Within r2SCAN, CaMgLaAg (P4mm, tetragonal) is found to have a lattice constant a of 3.834 angstrom, a lattice constant c of 7.825 angstrom, a ρ_calc of 4.493 g/cm3, an average nearest-neighbor distance ⟨dNN⟩ of 3.291 angstrom and a minimum interatomic distance of 3.238 angstrom.
Au5Cu3Sn8 (P3m1, trigonal) was studied in r2SCAN, where its lattice constant a equals 4.281 angstrom and its lattice constant c equals 21.45 angstrom.
Within r2SCAN, La3Ir2 (R-3, rhombohedral) is found to have a lattice constant a of 8.913 angstrom and a lattice constant c of 17.51 angstrom.
Within r2SCAN, rock salt InAs (Fm-3m, cubic) is found to have a lattice constant a of 5.682 angstrom.
LiSr4Ta3O12 (Im-3m, cubic) was studied in HSE06, where its lattice constant a equals 8.044 angstrom, its ρ_calc equals 6.968 g/cm3, its average nearest-neighbor distance ⟨dNN⟩ equals 2.135 angstrom and its mean nearest-neighbour (NN) distance of tantalum for a coordination number of 6 equals 1.975 angstrom.
Within r2SCAN, W-site Nb in Y2WO6 (P4_2/mnm, tetragonal) (on 1 of 4 sublattice sites) is found to have a lattice constant a of 4.975 angstrom, a lattice constant c of 9.957 angstrom, a ⟨d⟩ from the doped site to its 6 NNs of 1.992 angstrom and a relative change in volume per atom of 0.871 %.
Within r2SCAN, Ca4Pd3Ag (Pmm2, orthorhombic) is found to have a lattice constant a of 3.954 angstrom, a b-axis length of 4.472 angstrom, a lattice constant c of 10.91 angstrom, a ρ_calc of 5.056 g/cm3, an average nearest-neighbor distance ⟨dNN⟩ of 2.899 angstrom and a mean nearest-neighbour (NN) distance of silver for a coordination number of 2 of 2.762 angstrom.
chalcostibite CuSbS2 was studied in HSE06, where its lattice constant a equals 6.058 angstrom, its b-axis length equals 3.802 angstrom, its lattice constant c equals 14.56 angstrom, its ρ_calc equals 4.941 g/cm3, its average nearest-neighbor distance ⟨dNN⟩ equals 2.350 angstrom and its mean nearest-neighbour (NN) distance of copper for a coordination number of 4 equals 2.330 angstrom. In experiments on it, a = 6.018, b = 3.796, c = 14.495 Å (diffraction, on the paper's own axes) and the density is 4.95 g/cm³ (chalcostibite, natural mineral).
Within HSE06, Rb4KF5 (I4/mmm) is found to have a lattice constant a of 3.986 angstrom, a lattice constant c of 28.13 angstrom, a ρ_calc of 3.536 g/cm3, an average nearest-neighbor distance ⟨dNN⟩ of 2.767 angstrom and a minimum interatomic distance of 2.706 angstrom.
Ce substituting for Ti in tetragonal PbTiO3 (P4mm) (12.5% Ce) was studied in HSE06, where its lattice constant a equals 3.851 angstrom, its lattice constant c equals 4.750 angstrom, its ⟨d⟩ from the doped site to its 5 NNs equals 2.169 angstrom and its relative change in volume per atom equals 3.777 %.
Within r2SCAN+D3(BJ), TaW3S2Se6 (P-6m2) is found to have a lattice constant a of 3.300 angstrom and a lattice constant c of 25.75 angstrom.
Cu-site Zn in GdCuO3 (R-3c, rhombohedral) (on 1 of 8 sublattice sites) was studied in PBEsol, where its lattice constant a equals 5.450 angstrom, its lattice constant c equals 12.57 angstrom, its ⟨d⟩ from the doped site to its 6 NNs equals 2.007 angstrom and its relative change in volume per atom equals 0.910 %.
TiFeSi (Pnma, orthorhombic) was studied in PBEsol, where its lattice constant a equals 5.962 angstrom, its b-axis length equals 3.864 angstrom, its lattice constant c equals 6.642 angstrom, its ρ_calc equals 5.722 g/cm3, its average nearest-neighbor distance ⟨dNN⟩ equals 2.353 angstrom and its minimum interatomic distance equals 2.263 angstrom. As measured, TiFeSi (ordered Fe2P-type superstructure, orthorhombic, Ima2) has a density of 5.57 g/cm³ (directly measured density).
La2Cu3Ga6 (P-62m, hexagonal) was studied in r2SCAN, where its lattice constant a equals 7.625 angstrom, its lattice constant c equals 4.143 angstrom, its ρ_calc equals 7.060 g/cm3, its average nearest-neighbor distance ⟨dNN⟩ equals 2.592 angstrom and its minimum interatomic distance equals 2.424 angstrom.
Au7In3 (P-3c1, trigonal) was studied in r2SCAN, where its lattice constant a equals 12.40 angstrom and its lattice constant c equals 8.643 angstrom.
Within r2SCAN, Ti-site Pb in C15 TiCo2 (on 1 of 8 sublattice sites) is found to have a lattice constant a of 6.625 angstrom, a ⟨d⟩ from the doped site to its 16 NNs of 2.840 angstrom and a relative change in volume per atom of 2.132 %.
Within r2SCAN, Sc2CoAl4Ge2 (I4/mmm, tetragonal) is found to have a lattice constant a of 4.013 angstrom and a lattice constant c of 18.77 angstrom.
Within r2SCAN, vanadium-site Al in zircon-type LuVO4 (on 1 of 6 sublattice sites) is found to have a lattice constant a of 7.006 angstrom, a lattice constant c of 6.239 angstrom, a ⟨d⟩ from the doped site to its 4 NNs of 1.742 angstrom and a relative change in volume per atom of 0.117 %.
Cs2Ni3S4 (Fmmm) was studied in r2SCAN, where its lattice constant a equals 5.915 angstrom, its b-axis length equals 10.04 angstrom, its lattice constant c equals 14.87 angstrom, its ρ_calc equals 4.286 g/cm3, its average nearest-neighbor distance ⟨dNN⟩ equals 2.489 angstrom and its minimum interatomic distance equals 2.201 angstrom. In experiments on it, a = 5.934 Å (on the paper's own axes).
Al-site Zn (site 2 of 5) in La2AgAl7 (P-4m2, tetragonal) (on 1 of 28 sublattice sites) was studied in r2SCAN, where its lattice constant a equals 4.362 angstrom, its lattice constant c equals 11.07 angstrom, its ⟨d⟩ from the doped site to its 4 NNs equals 2.602 angstrom and its relative change in volume per atom equals -0.369 %.
Within r2SCAN, CoIn6 (P4/mmm) is found to have a lattice constant a of 4.467 angstrom and a lattice constant c of 8.105 angstrom.
Within r2SCAN, As substituting for S in Ba3Cr2S6 (R-3c) (1 in 24) (remark: not the ground state) is found to have a lattice constant a of 11.92 angstrom, a lattice constant c of 12.93 angstrom, a ⟨d⟩ from the doped site to its 2 NNs of 2.468 angstrom and a relative change in volume per atom of 0.505 %.
Within r2SCAN, a sheet of Co2AsTe2 is found to have a lattice constant a of 3.618 angstrom and an out-of-plane distance between the outermost atoms of 5.282 angstrom.
polydymite (Ni3S4) was studied in r2SCAN, where its lattice constant a equals 9.386 angstrom. In the lab, Ni3S4 (Fd-3m) shows a = 9.48 Å.
Within r2SCAN, Na2TlNbO4 (I-42m, tetragonal) is found to have a lattice constant a of 5.883 angstrom and a lattice constant c of 7.600 angstrom.
In-site Co (3-fold site) in In3Se4 (R-3m, rhombohedral) (on 1 of 12 sublattice sites) was studied in r2SCAN+rVV10, where its lattice constant a equals 3.976 angstrom, its lattice constant c equals 38.04 angstrom, its ⟨d⟩ from the doped site to its 3 NNs equals 2.441 angstrom and its relative change in volume per atom equals -1.550 %.
Within r2SCAN, LaInF6 (Fm-3m) is found to have a lattice constant a of 8.814 angstrom.
Within PBEsol, Mg substituting for Ni in Ni3In (P63/mmc) (1 in 18) is found to have a lattice constant a of 5.305 angstrom, a lattice constant c of 4.200 angstrom, a ⟨d⟩ from the doped site to its 12 NNs of 2.657 angstrom and a relative change in volume per atom of 1.971 %.
Within HSE06, Y-site Nb in YScO3 (Pnma, orthorhombic) (Nb doping level: 12.5%) is found to have a lattice constant a of 5.673 angstrom, a b-axis length of 7.933 angstrom, a lattice constant c of 5.389 angstrom, a ⟨d⟩ from the doped site to its 6 NNs of 2.231 angstrom and a relative change in volume per atom of -0.584 %.
Pb3Sn3SSe5 (P3m1, trigonal) was studied in r2SCAN, where its lattice constant a equals 4.278 angstrom and its lattice constant c equals 21.32 angstrom.
N-site C in ordered Sc1.5Al0.5N (P6_3/mmc, hexagonal) (on 1 of 16 sublattice sites) was studied in r2SCAN, where its lattice constant a equals 3.204 angstrom, its lattice constant c equals 19.75 angstrom, its ⟨d⟩ from the doped site to its 6 NNs equals 2.245 angstrom and its relative change in volume per atom equals 0.707 %.
Vanadium-site Pt in B-V2O5 (C2/c, monoclinic) (on 1 of 8 sublattice sites) was studied in HSE06, where its lattice constant a equals 12.08 angstrom, its b-axis length equals 4.662 angstrom, its lattice constant c equals 5.319 angstrom, its ⟨d⟩ from the doped site to its 3 NNs equals 1.940 angstrom and its relative change in volume per atom equals 2.521 %.